## Bi2Sn2Mg (space group Cmc21, #36)
DFT-PBEsol results
near-Fermi-level density of states (DOS, window half-width ≈ 0.2 eV): 0.420 states/eV per atom

## rock-salt TiC, [110] axis strained uniaxially by +1%
LAK results
near-Fermi-level density of states (DOS, window half-width ≈ 0.2 eV): 0.119 states/eV per atom

## VPbO2 (space group R-3m)
DFT-r2SCAN results
remark: doubtful: two programs disagree under PBEsol
largest local magnetic moment (spin contribution): 1.753 μ_B

## SnCu6O8 (space group Fm-3m, #225), at 6 GPa
r²SCAN+D3(BJ) results
near-Fermi-level density of states (DOS, window half-width ≈ 0.4 eV): 0.416 states/eV per atom

## cubic RbCdCl3 (space group Pm-3m)
DFT-r2SCAN results
volumetric mass density: 3.553 g/cm³
mean nearest-neighbour distance: 2.826 angstrom
lattice constant a: 5.219 angstrom
mean bond length between the Cd site and its 6 nearest neighbours: 2.610 angstrom

## AgLi2AsI6 (space group R-3, #148), at 2 GPa
DFT-PBEsol results
average electron effective mass: 0.38 m0

## Zr3S (space group P6322)
DFT-HSE06 results
computed band-gap energy: 0.00 eV

## W5V3 (space group Im-3m, #229), [111] axis strained uniaxially by -2.4%
DFT-r2SCAN results
remark: doubtful
strain energy per atom: 8.720 meV atom⁻¹

## SnAg2CaS4 (space group I-42m, #121)
DFT-HSE06 results
volume per atom: 25.9 Å³ per atom

## B-Ta2O5, [100] axis strained uniaxially by -3%
DFT-PBEsol results
volume per atom: 11.8 Å³ per atom
experiment: unstrained Ta2O5 (Pmmm): volume = 12.73 Å³/atom (diffraction)

## Ga5NPAs3 (space group Cm, #8), at 6 GPa
PET-OMat-S+D3(BJ) (machine-learned potential) results
volume per atom: 18.4 Å³ per atom

## Cd5BeTe6 (space group P3m1, #156), (11-20) in-plane biaxial strain of -1.2%
DFT-PBEsol results
computed E_g^dir: 0.899 eV

## Cs2Se5 (space group C2/m)
DFT-r2SCAN results
volumetric mass density: 4.465 g/cm³
mean nearest-neighbour distance: 2.781 angstrom
lattice constant a: 11.76 angstrom
unit-cell parameter b: 8.819 angstrom
c-axis lattice parameter: 5.266 angstrom
angle between the a and c axes of the conventional cell: 115.9 °

## Pt3Si (space group C2/m, #12), +1.5% equibiaxial strain in (001), other strain components zero
DFT-PBEsol results
near-Fermi-level density of states (DOS, window half-width ≈ 0.2 eV): 0.225 states/eV per atom
strain energy per atom: 10.46 meV atom⁻¹
mean in-plane stress (negative in compression): 7.330 GPa

## InSc2S (space group R-3m, #166), uniaxial [1-100] strain of +3%, laterally clamped
MS0 results
near-Fermi-level density of states (DOS, window half-width ≈ 0.2 eV): 0.473 states/eV per atom
average v_F: 4.127 10⁵ m/s

## AuRhV (space group I4mm, #107)
DFT-r2SCAN results
volume per atom: 14.9 Å³ per atom

## ordered SnS0.2Se0.8 (space group I4/m, #87)
DFT-HSE06 results
remark: doubtful: it includes the strain energy of another functional's geometry
formation enthalpy: -0.37 eV per atom

## VNbCl6 (space group Fm-3m, #225)
PBEsol+DMFT results
largest long-lived d-shell local moment in the paramagnetic state: 2.919 μ_B
largest unscreened (instantaneous) d-shell local moment: 3.014 μ_B

## C12H14N4O6Zn (space group P-1, #2), at 2 GPa
DSH results
computed band-gap energy: 5.82 eV

## Co3ZrGe2Si2 (space group Pm, #6)
DFT-r2SCAN results
formation enthalpy: -0.20 eV per atom

## Y2Sr2O5 (space group P4/mmm, #123), fixed Sr2Sc2O5 cell
DFT-HSE06 results
photon energy at which the absorption coefficient reaches 10 μm⁻¹: 5.873 eV
reflectance R at λ = 589 nm: 10.41 %
n at 589 nm: 1.953
extinction coefficient κ (λ = 589 nm): 0.000
n at 193 nm: 2.623
extinction coefficient κ (λ = 193 nm): 0.526

## AlScLu2O6 (space group C2/m, #12), [010] axis strained uniaxially by +3%
DFT-HSE06 results
computed band-gap energy: 5.49 eV

## Ni2Co (space group Cmcm, #63)
DFT-PBEsol results
volume per atom: 10.4 Å³ per atom

## LuScNb2Si2 (space group Ima2)
DFT-HSE06 results
volume per atom: 19.1 Å³ per atom

## Al2Mo5C3 (space group R-3m, #166)
SevenNet-l3i5 (machine-learned potential) results
volume per atom: 13.0 Å³ per atom

## OsCrW (space group Imma, #74)
AM05 results
remark: doubtful: it includes the strain energy of another functional's geometry
formation enthalpy: 0.11 eV per atom

## SnPbO3 (space group R3c, #161)
TASK results
median optical transition energy: 8.233 eV

## Ni7Fe3 (space group C2/m, #12)
MEAM (force field) results
volume per atom: 11.3 Å³ per atom

## fcc Ga
r²SCAN-L results
volume per atom: 18.2 Å³ per atom
experiment: Ga (Cmcm): volume = 18.68 Å³/atom (257 K, diffraction)

## C7H5Br2NO2 (space group P-1, #2), [001] axis strained uniaxially by +1.5%
rVV10 results
remark: doubtful
average electron effective mass: 5.91 m0

## antiperovskite Li3SeH, (111) in-plane biaxial strain of -0.5%
DD-RSH-CAM results
computed E_g^dir: 5.644 eV

## Al4Co5 (space group I4/mmm, #139), (001) in-plane biaxial strain of -4.5%
MEAM (force field) results
volume per atom: 11.9 Å³ per atom